Mg₃PtAu₂ (space group P4/mmm, No. 123)
functional: PBEsol
bulk modulus: 105 GPa

Sc2OsNi (space group P4/mmm)
functional: r2SCAN
bulk modulus: 140 GPa

rocksalt USb
functional: LDA
bulk modulus: 84 GPa
lab value: bulk modulus = 72.7 GPa (X-ray powder diffraction in a diamond-anvil cell)

Pb₅S₂SeTe₂ (space group C2/m, No. 12)
functional: PET-OMat-S (machine-learned potential)
bulk modulus: 44 GPa

CoNi5 (space group Cmmm)
functional: MACE-MPA-0 (machine-learned potential)
bulk modulus: 218 GPa

Sc₅Sb₄Te (space group I4/m, No. 87)
functional: r2SCAN
bulk modulus: 70 GPa

Nb₆Au₇ (space group R3̄m, No. 166)
functional: PET-OMat-S (machine-learned potential)
bulk modulus: 168 GPa

TiMoSi2C4 (space group P3m1)
functional: PET-OMat-S (machine-learned potential)
bulk modulus: 188 GPa

TiPd₇ (space group P6̄m2, No. 187)
functional: r2SCAN
bulk modulus: 189 GPa

KSbCl₄ (space group C2/m, No. 12)
functional: PBEsol+D3
remark: doubtful: it relaxed to a cell whose proportions differ from the given one's by over 8%
bulk modulus: 27 GPa

CoAgAu5 (space group R3m)
functional: EAM (force field)
bulk modulus: 159 GPa

Hf2BiAs (space group R-3m)
functional: r2SCAN
bulk modulus: 107 GPa